Calculated properties

* ZrAuAl2 (P4/mmm): PET-OMAD-S (machine-learned potential) volume per atom 17.1 Å³ per atom
* HfW2Si6 (C222): MS1 volume per atom 14.1 Å³ per atom
* KScSe2 (R-3m): r2SCAN+D3(BJ)-ATM volume per atom 25.7 Å³ per atom
* Zr4Ta4Al3Ga (Amm2): PET-OMAD-S (machine-learned potential) volume per atom 19.0 Å³ per atom
* YAuP2 (I-4m2): SevenNet-0 (machine-learned potential) volume per atom 20.1 Å³ per atom
* AgGa2Zn5 (I4/mmm): PET-MAD-S 1.6 (machine-learned potential) volume per atom 15.3 Å³ per atom
* Ag3Sn (P63/mmc): DFT-PBEsol volume per atom 18.2 Å³ per atom [measured: Ag3Sn (Pmmn): volume 18.49 Å³/atom (diffraction)]
* Rb4HCl2Br (P2/m), +1% uniaxial strain parallel to [100]: PBEsol+D3(BJ) volume per atom 32.9 Å³ per atom
* KMgCuS2 (P2/c), under 1.5 GPa: DFT-HSE06 volume per atom 22.8 Å³ per atom
* Sn2Ge3Si3 (R3m): SevenNet-0 (machine-learned potential) volume per atom 25.0 Å³ per atom
* SnGe (P3m1), under 3 GPa: DFT-HSE06 volume per atom 27.6 Å³ per atom
* InGa5BAs7 (R3m), +3% uniaxial strain parallel to [0001]: GFN1-xTB (tight binding) volume per atom 22.9 Å³ per atom
* In4PSb3 (R3m), (0001) plane strained biaxially by -1.5%: PET-OMAD-S (machine-learned potential) volume per atom 31.5 Å³ per atom
* Sr4GeS5 (I4), under 1 GPa: HSE12s volume per atom 25.9 Å³ per atom
* SrCaPt3Zn (R3m), +0.75% uniaxial strain parallel to [1-100]: MACE-MPA-0 (machine-learned potential) volume per atom 19.8 Å³ per atom
* rhombohedral Ni3C: rev-vdW-DF2 volume per atom 9.7 Å³ per atom
* AgInTe2 (I-42m): PET-MAD-S 1.6+D3(BJ) (machine-learned potential) volume per atom 32.6 Å³ per atom [measured: AgInTe2 (I-42d): volume 33.02 Å³/atom (diffraction)]
* Cs3TaSe2Po2 (Fmm2): DFT-HSE06 volume per atom 48.0 Å³ per atom
* MgCd3Se4 (P-43m): DFT-PBEsol volume per atom 27.7 Å³ per atom
* Sn4Se3Te (R-3m): GAM volume per atom 31.9 Å³ per atom
* GaAl4SbAs4 (Imm2), at 6 GPa: r2SCAN+D4 volume per atom 22.1 Å³ per atom
* Au4In7Sn (P-43m): MS-PBEl volume per atom 23.6 Å³ per atom
* In3Al2N5 (I-4m2): r2SCAN+D3(BJ)-ATM volume per atom 13.2 Å³ per atom
* MgHfZn (P4/nmm): r2SCAN+SOC volume per atom 19.1 Å³ per atom
* Sn2F3Br (Cmcm): DFT-PBEsol volume per atom 20.9 Å³ per atom
* AuPdSn (Imm2): r2SCAN+SOC volume per atom 20.0 Å³ per atom
* Al2CrN3 (C2/m): PET-OMat-S (machine-learned potential) volume per atom 8.6 Å³ per atom
* In4PAs3 (P-4m2): DFT (LDA) volume per atom 26.7 Å³ per atom
* Si4C3Ge (Pmm2): DFT-r2SCAN volume per atom 12.3 Å³ per atom
* IrGa (Pnma): HISS volume per atom 14.6 Å³ per atom [measured: IrGa (Pm-3m): volume 13.55 Å³/atom (diffraction)]
* BaBeSbH (P3m1): DFT-r2SCAN volume per atom 21.5 Å³ per atom
* Ti2CrMo3 (R-3m): DFT-HSE06 volume per atom 15.6 Å³ per atom